Computed values

| Compound | Symmetry | Case | Functional | Remark | Result | observed |
|---|---|---|---|---|---|---|
| Co2NbV | P4/mmm | - | PET-OMat-S (machine-learned potential) | - | maximum zone-centre phonon frequency ω_max of the modelled cell 289.7 cm⁻¹; ΔH_mix relative to CoV (P4/mmm) and CoNb (P4/mmm) 23.34 meV per atom | - |
| InHOS | P21/m | - | MACE-MPA-0 (machine-learned potential) | - | volume per atom 16.0 Å³ per atom | - |
| Al6P4AsSb | P3m1 | - | PBEsol | - | lowest optical phonon frequency at Γ (imaginary shown as negative) 41.08 cm⁻¹; average lattice thermal conductivity at 300 K 20.83 W/m·K; κ_ph(300 K) perpendicular to the c axis 27.48 W/m·K; Tr(κ_L)/3 at 300 K with zero isotopic mass variance 20.90 W/m·K | - |
| Bi2S2Se | Immm | - | PET-OMat-S+D3(BJ) (machine-learned potential) | - | lowest optical phonon frequency at Γ (imaginary shown as negative) 33.24 cm⁻¹ | - |
| Mg2Zn3S2Te3 | R3m | - | PBE0+SOC | - | volume per atom 26.7 Å³ per atom | - |
| Pd4Mg3Al | I4/mmm | - | r2SCAN | - | calculated band gap 0.00 eV | - |
| Ti3VC2P2 | P3m1 | - | r2SCAN | - | room-temperature resistivity 43.0 uOhm cm | - |
| Na2Bi2O2SSe | P4mm | -1.5% uniaxial deformation along [001] | OFR2 | - | volume per atom 18.6 Å³ per atom | - |
| Pd2CuAl3 | P-3m1 | - | LDA | - | formation energy -0.70 eV per atom | - |
| RuNiMgGa | F-43m | - | HSE06 | - | lowest optical phonon frequency at Γ (imaginary shown as negative) 198.9 cm⁻¹ | - |
| Mg2Ru2P | P4/mbm | - | PET-OMat-S (machine-learned potential) | - | lowest optical phonon frequency at Γ (imaginary shown as negative) 90.75 cm⁻¹ | - |
| Fe9Zn2Cd | Cmmm | - | rev-vdW-DF2 | doubtful: it includes the strain energy of another functional's geometry | ΔH_mix relative to Fe3Zn (P4/mmm) and Fe3Cd (P4/mmm) 36.93 meV per atom | - |
| orthorhombic WSnO4 | - | under biaxial strain of +1% in the (001) plane | PET-OMat-S (machine-learned potential) | - | volume per atom 14.4 Å³ per atom | unstrained WSnO4 (Pnna): volume = 13.65 Å³/atom (diffraction) |
| Ga2TaBiO8 | Cmmm | same cell size and shape as Ga2TaSbO8 | HSE06 | - | calculated band gap 2.17 eV | - |
| Ba2AgN | R3m | - | r2SCAN | - | volume per atom 28.9 Å³ per atom | - |
| CaRuCoAs2 | I-4m2 | - | HSE06 | doubtful: it relaxed to a cell whose proportions differ from the given one's by over 8% | calculated band gap 0.00 eV | - |
| BaPdSi3 | I4mm | - | OFR2 | - | DOS within ~0.2 eV of E_F 0.376 states/eV per atom | - |
| Mo3Cu2 | I4/mmm | - | r2SCAN+SOC | - | volume per atom 14.1 Å³ per atom | - |
| Ti5MoC3N3 | P3m1 | - | PET-MAD-S 1.6 (machine-learned potential) | - | incompressibility 271 GPa | - |
| Li2Mg2TlGaO6 | C2 | - | r2SCAN | - | unit-cell parameter a 5.245 Å; length of lattice vector b 9.128 Å; unit cell dimension c 5.216 Å; density ρ 6.050 g cm⁻³; mean nearest-neighbor separation 2.053 Å; conventional unit-cell parameter β 108.0 deg | - |
| TlLiCd3O4 | Cm | - | TASK | - | electron effective mass m* 0.59 m0 | - |
| ZnHg2TeSSe | P21 | - | PBEsol | without LO-TO splitting | ω_max(Γ) 293 cm⁻¹ | - |
| KBeP | P-6m2 | - | PBEsol | - | formation energy -0.43 eV per atom | - |
| MoZnAl2 | I-4m2 | - | r2SCAN | - | lowest optical phonon frequency at Γ (imaginary shown as negative) 152.8 cm⁻¹ | - |